DFT results

With r²SCAN+rVV10, we obtain for SnCa3Te4 in R-3m a formation energy of -1.49 eV per atom.
With r²SCAN+rVV10, we obtain for TiAg3KTe4 in P-43m a volume of 33.7 Å³ per atom.
Calculations on Zn2Mn3O8 in P4332 with r²SCAN+U yield a volume of 10.5 Å³ per atom.
Calculations on rubidium cadmium chloride (RbCdCl3) in Pnma with HSE06+D3 yield a formation energy of -1.74 eV per atom. When RbCdCl3 (Pnma) is measured, the formation enthalpy is -856.3 kJ/mol, or -1.775 eV per atom (by solution calorimetry).
Calculations on TlBiSe2 in R-3m with r²SCAN+rVV10 yield a volume of 29.5 Å³ per atom.
Calculations on the (211) surface plane of HgGd2S4 in Fd-3m with r2SCAN yield a surface energy of 0.63 J/m².
Calculations on HgP in C2/m with r2SCAN yield a static permittivity that screens a point charge of 14.9.
Calculations on 1T-CrTe2 in P-3m1 with r²SCAN+rVV10 yield a formation energy of -0.36 eV per atom.